r2SCAN+rVV10 run on ordered Mg₀.₅Zn₀.₅Se in R-3m, (10-10) surface plane, t_film = 4.4 Å (remark: doubtful: it includes the strain energy of another functional's geometry) finished: γ_surf = 0.6 J/m^2
PET-OMAD-S (machine-learned potential) run on TiN in P6₃/mmc, (10-10) surface plane, t_film = 7.6 Å finished: γ_surf = 2.4 J/m^2
WC run on Ta2BP, (11-20) film, about 8 Å thick (on the ordered crystal's own axes), with C for the outermost B finished: N(E) within ~0.2 eV of E_F = 0.535 states/eV per atom
WC run on In₃NAs₂ in Imm2, (100) surface plane, t_film = 4.0 Å finished: ionisation energy = 5.2 eV
PBEsol0 run on Na₃OCl in Pm-3m, substitutional P on the O site, P doping level: 12.5% finished: cell spin magnetic moment = 1 μ_B, highest spin magnetic moment among all atomic sites = 0.337 μ_B
PET-OMat-S (machine-learned potential) run on AgCuSn in I4/mmm, (100) surface plane, t_film = 8.2 Å finished: γ_surf = 0.7 J/m^2
rev-vdW-DF2 run on HfZrSe₂Te₂ in C2/m, two-dimensional crystal, 1L nanosheet finished: ΔE_f = -1.0 eV atom⁻¹
PBE run on cubic CdTe, (110) surface plane, t_film = 9.4 Å finished: EA = 3.9 eV [lab value: CdTe (F-43m): electron affinity = 4.28 eV]
SevenNet-l3i5 (machine-learned potential) run on TiAl2 in Cmmm, (010) surface, 18.2 Å film finished: γ_surf = 1.4 J/m^2
PBEsol run on WVO₄ in Cmmm, (100) surface plane, t_film = 13.2 Å (remark: not the ground state) finished: γ_surf = 1.0 J/m^2
PBEsol run on LuCuS₂ in P3m1, (11-20) surface plane, t_film = 7.6 Å finished: γ_surf = 0.8 J/m^2
r²SCAN run on Sc₂TaNbO₈ in P2 finished: maximum zone-centre phonon frequency ω_max of the modelled cell = 826.6 cm⁻¹
PBE+D3(BJ) run on LiInO₂ in P4/nmm, neutral In antisite on the Li site, +1.5% biaxial strain in the (001) plane of the ordered structure, 32-atom supercell finished: average outward displacement of the defect's nearest neighbors = 0.112 Å, max. displacement of host atoms = 0.187 Å
SevenNet-l3i5 (machine-learned potential) run on Ga₂Al₂N₃P in Pmm2, neutral Al antisite on the Ga site (next to 4 N), pure-element reservoirs, 32-atom supercell finished: formation enthalpy = -1.9 eV
r²SCAN run on KRb3F2Cl2 in Pm (remark: doubtful: it includes the strain energy of another functional's geometry) finished: mixing enthalpy with respect to Pma2 Rb₂FCl and Pma2 K₂FCl = 11.25 meV/atom
LDA run on MoCrC₂ in P6₃/mmc finished: N(E) within ~0.4 eV of E_F = 0.373 states/eV per atom
PBE0@PBE run on CsKSBr₃I₃ in R3m finished: theoretical E_gap = 2.2 eV
PW91 run on TiCrSb₂ in P-3m1 (remark: doubtful: it includes the strain energy of another functional's geometry) finished: ΔE_f = -0.1 eV atom⁻¹
vdW-DF-C09 run on C40 NbSi₂ in P6₄22, (0001) surface plane, t_film = 11.0 Å finished: N(E) within ~0.2 eV of E_F = 0.766 states/eV per atom
PBEsol run on ordered InBr₀.₅I₀.₅ in Amm2, (010) surface plane, t_film = 11.6 Å finished: theoretical E_gap = 1.2 eV
PBEsol run on MnP-type NiSi, (001) surface plane, t_film = 8.3 Å finished: average nearest-neighbor distance = 2.254 Å, film thickness t from the outermost nuclear positions = 6.768 Å, shortest nearest-neighbor distance = 2.214 Å
PBE run on MgZnW2O8 in P2, neutral W vacancy (site 1 of 2), 24-atom cell (remark: doubtful: the moment doesn't fit the electron count, so bands are partly filled on this k-mesh) finished: theoretical widest gap in the density of states around E_F = 2.189 eV, theoretical electronic gap between occupied and empty levels = 0.000 eV
PBE+D3 run on ordered ZnS₀.₅Te₀.₅ in R3m, (11-20) surface plane, t_film = 6.2 Å finished: EA = 3.2 eV
PET-OMat-S (machine-learned potential) run on GaAlSb2 in P-4m2 finished: bulk modulus B = 48 GPa
PBE run on TiMoN in I-4m2, (100) surface plane, t_film = 6.4 Å finished: vacuum work function = 3.9 eV
PBE run on Al₃AsSb₂ in P-4m2, neutral vacancy on the Sb sublattice (site 3 of 3), pure-element reservoirs, 24-atom supercell finished: formation enthalpy = 3.3 eV
revPBE run on 3C-Ag finished: N(E) within ~0.4 eV of E_F = 0.289 states/eV per atom, unscreened plasma energy averaged over polarisation directions = 8.960 eV, ρ_0λ averaged over transport directions = 8.885 10⁻¹⁶ Ω m² [lab value: plasma energy = 9 eV (approximate, Drude plasma energy)]
r²SCAN run on GeSi5 in P2/m finished: theoretical widest gap in the density of states around E_F = 0.781 eV, theoretical electronic gap between occupied and empty levels = 0.781 eV
PBEsol run on PbSb2O6-type CaSb₂O₆ in P-31m finished: average volume per atom = 13 Å³/atom [lab value: volume = 13.27 Å³/atom (294 K, diffraction)]
PBE run on Sc3GaAl4N8 in R-3m, neutral N vacancy (next to 3 Al, 1 Ga and 2 Sc), 32-atom cell finished: average outward displacement of the defect's nearest neighbors = 0.039 Å, max. displacement of host atoms = 0.186 Å
HSE06@PBE run on Hg2GeO4 in Fddd, sheet, 2 layers finished: theoretical E_g^dir = 4.145 eV
PBEsol run on TiTaNbO₆ in C2/m, neutral Ta antisite on the Ti site, simulation box of 36 atoms finished: average outward displacement of the defect's nearest neighbors = 0.001 Å, max. displacement of host atoms = 0.241 Å